MgZr2Pt9 [P4/mmm], +1% biaxial strain in the (110) plane
functional: DFT (r2SCAN)
DOS within ~0.4 eV of EF: 0.529 states/eV per atom
ΔE vs. the undeformed cell: 3.974 meV per atom
mean in-plane stress (negative in compression): 3.878 GPa

TaRuCoNi [Pmmm, no. 47]
functional: hybrid DFT (HSE06)
remark: doubtful: it includes the strain energy of another functional's geometry
formation energy from the elements: -0.31 eV per atom

Cr₂FePt₉ [P4/mmm, no. 123]
functional: PET-OMat-S (machine-learned potential)
remark: without LO-TO splitting
highest Γ-point phonon frequency: 209 cm-1

LiGeBiS₃ [P3m1, no. 156]
functional: MS2
average volume per atom: 20.8 Å^3/atom

Pb₂SnZnS₄ [Pm, no. 6], pressurized to 8 GPa
functional: hybrid DFT (HSE06)
conduction-band effective mass: 0.38 m_e

Na₆CdS₄ [P6₃mc, no. 186]
functional: hybrid DFT (HSE06)
theoretical minimum vertical band gap: 3.031 eV
lab value: band gap = 2.92 eV (diffuse reflectance)

SnWS₄ [P4̄m2, no. 115]
functional: DFT (r2SCAN)
average volume per atom: 20.7 Å^3/atom

CsCaP [P4/nmm, no. 129]
functional: r²SCAN+D4
theoretical band gap Eg: 1.89 eV

CF₃I [Cmce, no. 64]
functional: r²SCAN+rVV10
harmonic average of the effective mass of holes over crystal directions: 1.699 m_e

Li2RuBr6 [R-3]
functional: r²SCAN+rVV10
average volume per atom: 24.3 Å^3/atom

CB₄Cl₆O [R3m, no. 160], pressurized to 2 GPa
functional: HSE06+BSE
binding energy Eb of the lowest-energy direct exciton: 1.974 eV
refractive index at 589 nm including excitonic effects: 1.942

CsRbHgTe [P4222]
functional: DFT-PBEsol
remark: doubtful
conduction-band effective mass: 0.32 m_e

WMo₂S₂Se₂Te₂ [P3m1, no. 156], (0001) plane strained biaxially by -3%
functional: PBE0
theoretical minimum vertical band gap: 1.500 eV

AlTi₄Mo₅ [P4/mmm, no. 123]
functional: OFR2
remark: doubtful
DOS within ~0.2 eV of EF: 1.234 states/eV per atom

GdSH [P-6m2]
functional: DD-r²SCANH
magnetic moment: 2.33 μB per atom

Ga2S2ClI [Pmm2], on the lattice of Cr2S2ClI
functional: hybrid DFT (HSE06)
theoretical band gap Eg: 1.61 eV

tantalum digermanide [P4/nmm, no. 129]
functional: PET-OMat-S (machine-learned potential)
Debye temperature from elastic constants: 332.2 K

magnesium iron hydride [Fm3̄m, no. 225], +2.25% shear, axes [110] and [001]
functional: MACE-MPA-0 (machine-learned potential)
remark: without LO-TO splitting
highest Γ-point phonon frequency: 1911 cm-1
lab value: unstrained Mg2FeH6 (Fm-3m): highest zone-centre phonon = 1873 cm⁻¹ (Raman and inelastic neutron scattering)

CaWS₄ [P2/c, no. 13]
functional: r²SCAN0
theoretical minimum vertical band gap: 2.264 eV

Ti₂CrRuN₄ [P6̄m2, no. 187]
functional: HISS
theoretical band gap Eg: 0.00 eV

YLuN₂ [P3̄m1, no. 164], (0001) plane strained biaxially by -1.2%
functional: DFT-PBEsol
ΔE vs. the undeformed cell: 5.235 meV per atom
mean in-plane stress (negative in compression): -4.972 GPa

CaBi₂O₆ [P3̄1m, no. 162]
functional: WC
Voigt–Reuss–Hill shear modulus: 38.84 GPa
VRH Young's modulus: 100.4 GPa
stiffness matrix element C11: 176.2 GPa
stiffness matrix element C12: 92.32 GPa
stiffness matrix element C13: 49.50 GPa

BaAl2O4 [P6322], +2.4% biaxial strain in the (0001) plane
functional: optPBE-vdW
remark: doubtful
harmonic average of the effective mass of holes over crystal directions: 2.718 m_e

TiV₂C₂ [Immm, no. 71]
functional: DFT (r2SCAN)
lattice parameter a: 3.000 Å
unit-cell edge length b: 4.010 Å
cell length c: 9.213 Å
ρ: 5.206 g/cc
average nearest-neighbor distance ⟨dNN⟩: 2.037 Å